Computed values

formula & space group & case & method & remark & result & lab value \\
\hline
lutetium pyrogermanate & C2/m & - & DFT (r2SCAN) & - & volume 13.6 Å³/atom & Lu2Ge2O7 (P41212): volume 12.57 Å³/atom (diffraction) \\
CsCl-type ScCu (110) surface & - & - & r²SCAN+rVV10 & - & work function Φ 3.69 eV & - \\
Fe2V4O13 & P21/c & - & r²SCAN+U & - & maximum atomic magnetic moment μ_max 4.00 Bohr magnetons; saturation magnetic polarisation J_s 0.00 T; energy of the lowest non-ferromagnetic order relative to the ferromagnetic state -6 meV per magnetic atom & - \\
KAuSe2 & P4/mbm & - & r²SCAN+rVV10 & - & maximum directional lattice thermal conductivity at room temperature from the Boltzmann transport equation with r2SCAN 7.66 W/mK & - \\
diopside (calcium magnesium metasilicate) & C2/c & - & r²SCAN, from the elastic constants & - & compressional wave speed in the polycrystal 8.08 km s⁻¹; polycrystalline transverse sound velocity 4.74 km s⁻¹; Debye temperature θ_D calculated from elastic constants 699 K & longitudinal speed of sound 7.84 km/s (pyroxene (diopside)), transverse speed of sound 4.51 km/s (pyroxene (diopside)), Debye temperature 662 K (298 K, from elastic constants) \\
TaNiAl & Amm2 & - & DFT (r2SCAN) & - & mass density 10.61 g cm⁻³; E_hull (compound itself excluded from the hull) 34 meV per atom; cohesive energy 5.86 eV/atom; density of states at the Fermi level 0.77 per eV per atom & - \\
Sr2AlSbO6 & Fm-3m & - & hybrid DFT (HSE06) & - & volume 11.7 Å³/atom & - \\
SnV2O6 & C2/m & - & hybrid DFT (HSE06) & without scattering by spins, k-mesh untested & HSE06 lattice thermal conductivity in the a direction at room temperature from the phonon BTE 16.82 W/mK; κ_ph,b (300 K, HSE06 BTE) 11.88 W/mK; c-axis lattice thermal conductivity at room temperature from the Boltzmann transport equation with HSE06 12.01 W/mK; average isotopically pure lattice thermal conductivity at room temperature (BTE, HSE06) 13.70 W/mK; largest eigenvalue of the κ_l tensor at room temperature (HSE06 + BTE) 16.82 W/mK & - \\
NaCuZrS3 & Cmcm & - & DD-RSH-CAM with spin-orbit coupling & - & offset of the lowest direct gap above the band gap calculated with DD-RSH-CAM 0.03 eV & - \\
Rb6AlSb3 & P21/m & - & DD-r²SCANH with spin-orbit coupling & - & calculated E_g 1.36 eV & - \\
double perovskite Tb2NiMnO6 & - & - & Boltzmann equation in r²SCAN+U & - & relative contribution of phonon coherences to the lattice thermal conductivity at room temperature (BTE, r2SCAN+U) 5.00 %; mean fractional linewidth ⟨Γ/ω⟩ at room temperature from the r2SCAN+U phonon Boltzmann equation 1.70 % & - \\
AgSn4Se5 & I4/m & (110) surface & r²SCAN+rVV10 & - & specific surface energy 0.43 J/m² & - \\
Nb3S2 & I4/mmm & - & DFT (r2SCAN) & - & superconducting gap variation across the Fermi surface (r2SCAN, SOC-corrected where applicable) 116 %; r2SCAN London penetration depth λ_L in the clean limit, including any SOC correction 58 nm; coherence length ξ of the defect-free superconductor from r2SCAN, with any correction for spin-orbit interaction 317 nm; λ⟨ω²⟩ (r2SCAN, with any SOC correction) 263 meV²; α²F-weighted log-average phonon energy from r2SCAN, including any correction for SOC 19.6 meV & - \\
MgPdBi & F-43m & - & r²SCAN+rVV10 & - & calculated E_g 0.00 eV & - \\
4H-elemental silver & - & - & linear response in r²SCAN & - & electron-phonon coupling strength 0.15 & Ag (Fm-3m): electron–phonon coupling constant 0.11 (tunnelling) \\
SrZn2O3 & Immm & - & ensemble Monte Carlo (on r²SCAN's valleys corrected by HSE06) & still rising where the simulation ends & electron v_d,max 2.12 10⁷ cm/s & - \\
CaFe2O4-type BaDy2O4 & - & - & PBE0 & 4f levels left out & calculated E_g 5.51 eV & - \\
Mo2GaC MAX phase & - & - & G0W0@r²SCAN & - & G0W0 electron lifetime at 2 eV 3.8 fs; G0W0 electron inelastic scattering length at 2 eV 1.65 nm; G0W0 electron inelastic scattering length at 5 eV 0.8 nm; G0W0 quasiparticle lifetime of holes 2 eV below the Fermi level 6.2 fs; hole λ_inel (2 eV, G₀W₀) 1.9 nm & - \\
PdSnF6 & R-3 & (11-23) surface & DFT (r2SCAN) & - & specific surface energy 0.63 J/m² & - \\
spinel Lu2CdS4 & - & - & hybrid DFT (HSE06) & - & calculated E_g 2.15 eV & band gap 2.5 eV (powder, 300 K, optical) \\
Ti5VC6 (131) surface & C2/m & - & DFT (r2SCAN) & - & work function Φ 4.29 eV & - \\
LaNi3Si2 & P63/mmc & - & anisotropic Eliashberg theory in r²SCAN & - & superconducting transition temperature from anisotropic Eliashberg theory with the r2SCAN functional 1.5 K & - \\
thallium(I) orthoborate & P63/m & - & r²SCAN+rVV10 & - & volume 19.3 Å³/atom & volume 20.09 Å³/atom (diffraction) \\
Mg2TiIn4 & I4/mmm & - & DFT (r2SCAN) & - & λ⟨ω²⟩ (r2SCAN, with any SOC correction) 74 meV²; α²F-weighted log-average phonon energy from r2SCAN, including any correction for SOC 11.4 meV & - \\
Sr2Mg2Zn15 & R-3m & - & DFT (r2SCAN) & - & calculated E_g 0.00 eV & - \\
SrBiMn2O6 & I4mm & - & DFT (r2SCAN) & - & width of the photon-energy range with indefinite permittivity 0.00 eV; C*_ab 17; lightness L* 40.5; CIELAB a* 15; CIE 1976 colour parameter b* -8; smallest principal value of ħω_p 3.20 eV & - \\
Mg3CdTe4 & P-43m & (331) surface & r²SCAN+rVV10 & - & specific surface energy 0.54 J/m² & - \\
Y2HfO5 & Cmcm & - & HSE06+D3 & - & magnetization M 0.00 Bohr magnetons per atom & - \\
Y3Co3Ga8 & Immm & - & DFT (r2SCAN) & - & volume 17.0 Å³/atom & - \\
BaGa2Se4 (011) surface & Cccm & - & r²SCAN+rVV10 & - & specific surface energy 0.37 J/m² & - \\
Pb3MoO6 & C2/c & - & r²SCAN+rVV10 & - & mass density 8.09 g cm⁻³; E_hull (compound itself excluded from the hull) 24 meV per atom; cohesive energy 4.93 eV/atom & - \\
Ca3Ga2O6 & P21 & - & hybrid DFT (HSE06) & - & magnetization M 0.00 Bohr magnetons per atom & - \\